LiTl₂InCl₆(110) slab (Fm-3m, No. 225), against: GaAs; band alignment (HSE06, as a correction to r2SCAN+rVV10); HSE06 conduction band offset relative to GaAs -0.09 eV; HSE06 valence band offset (hole barrier) from GaAs 3.01 eV; HSE06 min(CBO, VBO) vs. GaAs -0.09 eV
ZnAlF5 (Immm); r²SCAN; enthalpy of formation -3.28 eV per atom
HfO2: monoclinic HfO2 with 2 C and 1 N added, and 1 O removed, in charge state +1, structure a4d70b; our DFT code (PBEsol); ΔE vs. initial structure -1.58 eV
LiPdIn2 (Fm-3m), (111) surface; r2SCAN+rVV10; surface energy per unit area 0.95 J m⁻²
CdTe grown at 410 °C (anion share 0.42) with P at a doping level of 10^16.8 cm⁻³; VASP (PBEsol with hybrid band edges) (remark: in holes, at the solubility limit); doping limit in cm⁻³ (log10) 15.90
SiO₂ (ATO, 230 K, 3.5 bar); PBE-D3(BJ); energy relative to the quartz analog 8.5 kJ/mol per T
Co₂PtCu(0001) slab (R-3m, No. 166); PET-MAD, on structures that it relaxed and DFT didn't (remark: on (0001), nearest to Pt); dissociative adsorption energy of CH₄ with fragments on neighboring sites, relaxed and evaluated with a machine-learned potential 0.18 eV
LaSn (Cmcm); GGA-PBE; enthalpy of formation -0.81 eV per atom
MoNi₂P₃ (P-6m2, No. 187); r²SCAN; net magnetization 0.00 Bohr magnetons per atom
H in Mo (c_Rh = 1000 ppm, T = 100 °C); our DFT code (LDA); migration energy 0.117 eV; binding energy of the trapping center 0.271 eV; base-10 logarithm of the apparent diffusion coefficient D_app in m² s⁻¹ -9.609; log₁₀[K_S,app/(mol m⁻³ Pa^−½)] -4.46
Ca2CdAs2 (Cmc21); r²SCAN; enthalpy of formation -1.12 eV per atom
0.18% Zr-doped Cu with 80 nm grains and Σ5(310) GBs; PBE segregation energy in McLean's isotherm; solute concentration in the grain interior 0.037 at%
YbSi2 (I41/amd); r2SCAN+rVV10; volume 18.5 Å3/atom
Rb₃CaH₅ (P4/mmm, No. 123); r²SCAN; enthalpy of formation -0.39 eV per atom
BaCuBi (P63/mmc); r2SCAN+rVV10; volume 30.2 Å3/atom; vs experimental value: volume = 30.43 Å³/atom (diffraction)
Hf in Cu at 400 °C and −0.5 GPa; GGA-PBEsol (remark: positive pressure is hydrostatic tension); exchange barrier E_ex 0.270 eV; solute relaxation volume Ω_rel 10.5 Å³; jump-rate prefactor 3.18 THz